With r2SCAN meta-GGA, we obtain for HfTiAg10 (space group I4/mmm) (+0.5% uniaxial strain along [001]) a cell volume per atom of 17.6 Å³/atom.

Calculations on monoclinic Mg2Ge2BiSb3 (space group C2, No. 5) with r2SCAN meta-GGA yield a cell volume per atom of 32.1 Å³/atom.

Calculations on WTlOCl4 (space group C2/m) with r2SCAN+rVV10 (remark: doubtful: the cells may be in different spin or electronic states, so their differences needn't come from the stated change) yield a cell volume per atom of 22.8 Å³/atom.

Calculations on triclinic C4H12As10S8 (space group P-1, No. 2) (P = 2 GPa) with rVV10 yield a cell volume per atom of 16.2 Å³/atom.

With GGA-PBEsol, we obtain for tetragonal Hf5Mn4Cu (space group P4/mmm, No. 123) a cell volume per atom of 15.4 Å³/atom.

With HSE06 hybrid DFT, we obtain for B1 YN (uniaxially strained by +1.5% along [001]) a cell volume per atom of 14.7 Å³/atom. As measured, unstrained YN (Fm-3m) has a volume of 14.50 Å³/atom (diffraction).

Calculations on monoclinic C4H9Cl2F3O3PTeSb (space group P21/c, No. 14) with HSE06+D3(BJ) yield a cell volume per atom of 13.0 Å³/atom.

Calculations on LiNbO3-type MgTiO3 (space group R3c, No. 161) (under biaxial strain of +2% in the (0001) plane) with rigid-ion Morse (force field) yield a cell volume per atom of 10.6 Å³/atom. In the lab, unstrained MgTiO3 (R-3) shows a volume of 10.26 Å³/atom (diffraction).

Calculations on monoclinic La8As2Te4SeS (space group C2/m, No. 12) with BEEF-vdW yield a cell volume per atom of 31.6 Å³/atom.

Calculations on orthorhombic GaInPAs (space group Pmm2, No. 25) with GGA-PBEsol yield a cell volume per atom of 24.0 Å³/atom.

With MACE-MPA-0+D3(BJ) (machine-learned potential), we obtain for CdBi2S4 (space group R-3m) (-0.75% uniaxial strain along [1-100]) a cell volume per atom of 24.1 Å³/atom.

With rVV10, we obtain for monoclinic C6Br4O6Ru2 (space group C2/m, No. 12) a cell volume per atom of 19.3 Å³/atom.

With r2SCAN meta-GGA, we obtain for MoN (space group P63/mmc) (+1.6% uniaxial strain along [1-100]) a cell volume per atom of 10.1 Å³/atom. In experiments on unstrained MoN (P63mc), the volume is 10.01 Å³/atom (diffraction).

With MACE-MPA-0 (machine-learned potential), we obtain for MgCd2Zn2O5 (space group I-4m2) (+0.8% biaxial strain in the (001) plane) a cell volume per atom of 14.1 Å³/atom.

Calculations on cubic TlF (space group Fm-3m, No. 225) with GGA-PBEsol yield a cell volume per atom of 21.0 Å³/atom. In experiments on TlF (Pma2), the volume is 21.63 Å³/atom (diffraction).

Calculations on rhombohedral NaAg2AlCl6 (space group R3, No. 146) (under biaxial strain of +2.4% in the (10-10) plane) with r2SCAN meta-GGA yield a cell volume per atom of 22.7 Å³/atom.

With vdW-DF2, we obtain for Cu2HgSnSSe3 (space group Cm) a cell volume per atom of 27.3 Å³/atom.

Calculations on tetragonal Ni2AgCu2 (space group I4mm, No. 107) with PET-OMat-S (machine-learned potential) yield a cell volume per atom of 12.5 Å³/atom.

With rev-vdW-DF2, we obtain for rhombohedral Bi2Ga2S3Te3 (space group R3m, No. 160) a cell volume per atom of 26.3 Å³/atom.

With GGA-PBEsol, we obtain for monoclinic CoCuNi4Al8 (space group P2/m, No. 10) a cell volume per atom of 13.0 Å³/atom.

Calculations on tetragonal perovskite SrSnO3 (P = 1.5 GPa) with HSE06 hybrid DFT yield a cell volume per atom of 13.1 Å³/atom. Measurements on SrSnO3 (Pnma) at ambient pressure find a volume of 13.13 Å³/atom (diffraction).

Calculations on trigonal CaPdPO6 (space group P312, No. 149) (under biaxial strain of -3.6% in the (0001) plane) with TM yield a cell volume per atom of 11.1 Å³/atom.

With SevenNet-l3i5 (machine-learned potential), we obtain for orthorhombic InAl4P4Sb (space group Imm2, No. 44) a cell volume per atom of 23.5 Å³/atom.

With GGA-PBEsol, we obtain for trigonal Ge4Si5C3 (space group P3m1, No. 156) (under biaxial strain of +0.8% in the (0001) plane) a cell volume per atom of 16.0 Å³/atom.

Calculations on YHf2Al4 (space group I4/mmm) (-1.6% biaxial strain in the (001) plane) with r2SCAN meta-GGA yield a cell volume per atom of 19.7 Å³/atom.

Calculations on monoclinic RnF3 (space group P21/c, No. 14) with r2SCAN+D3(BJ) yield a cell volume per atom of 19.0 Å³/atom.

With MACE-MPA-0 (machine-learned potential), we obtain for orthorhombic Co3Pt2PdNi2 (space group Pmmm, No. 47) (uniaxially strained by +1.2% along [001]) a cell volume per atom of 12.9 Å³/atom.

With HSE06 hybrid DFT, we obtain for rhombohedral Ca3Nb2O8 (space group R-3m, No. 166) a cell volume per atom of 14.5 Å³/atom.

With GGA-PBEsol, we obtain for tetragonal Pb3Sc2O6 (space group I4/mmm, No. 139) a cell volume per atom of 15.2 Å³/atom.

With optB88-vdW, we obtain for cubic PdAgZnCd (space group F-43m, No. 216) a cell volume per atom of 17.2 Å³/atom.

Calculations on monoclinic Ca2Si3O8 (space group C2/m, No. 12) with HSE06 hybrid DFT yield a cell volume per atom of 10.4 Å³/atom.

With r2SCAN meta-GGA, we obtain for tetragonal Rb3TcO4 (space group I-42m, No. 121) (uniaxially strained by -2% along [100]) a cell volume per atom of 21.0 Å³/atom.